{"formula": "SrAgTiNbO6", "sg": "No. 146", "xc": "r2SCAN", "shear modulus [GPa]": 46.2, "Young's modulus [GPa]": 125}
{"formula": "Co2Pd5Pt2Sn", "sg": "Cmmm", "xc": "r2SCAN", "shear modulus [GPa]": 61, "Young's modulus [GPa]": 165}
{"formula": "MnFe3B5", "sg": "No. 63", "xc": "r2SCAN", "shear modulus [GPa]": 167, "Young's modulus [GPa]": 404}
{"formula": "Zr4Mo3Mn5", "sg": "P-6m2", "xc": "r2SCAN", "shear modulus [GPa]": 64, "Young's modulus [GPa]": 161}
{"formula": "Ta2MnCo5B2", "sg": "No. 127", "xc": "r2SCAN", "shear modulus [GPa]": 149, "Young's modulus [GPa]": 374}
{"formula": "La11CoNiSb10Te", "sg": "No. 1", "xc": "r2SCAN", "shear modulus [GPa]": 34, "Young's modulus [GPa]": 85}
{"formula": "Ti2W8Fe5", "sg": "P42/mnm", "xc": "r2SCAN", "shear modulus [GPa]": 113, "Young's modulus [GPa]": 291}
{"formula": "AgGeAsO6", "sg": "P312", "xc": "r2SCAN", "shear modulus [GPa]": 84, "Young's modulus [GPa]": 214}
{"formula": "ordered ZnBeSe1.5S0.5", "sg": "No. 5", "xc": "r2SCAN", "shear modulus [GPa]": 43, "Young's modulus [GPa]": 109}
{"formula": "alpha-Al2O3", "sg": "No. 167", "expt.": "shear modulus 163.1 GPa, Young's modulus 400 GPa (rhombohedral, ceramic, 293 K)", "xc": "r2SCAN+rVV10", "shear modulus [GPa]": 167, "Young's modulus [GPa]": 412}
{"formula": "Co5Si3", "sg": "No. 193", "xc": "r2SCAN", "shear modulus [GPa]": 89, "Young's modulus [GPa]": 231}
{"formula": "LiNiO2", "sg": "No. 141", "xc": "r2SCAN+U", "shear modulus [GPa]": 87, "Young's modulus [GPa]": 216}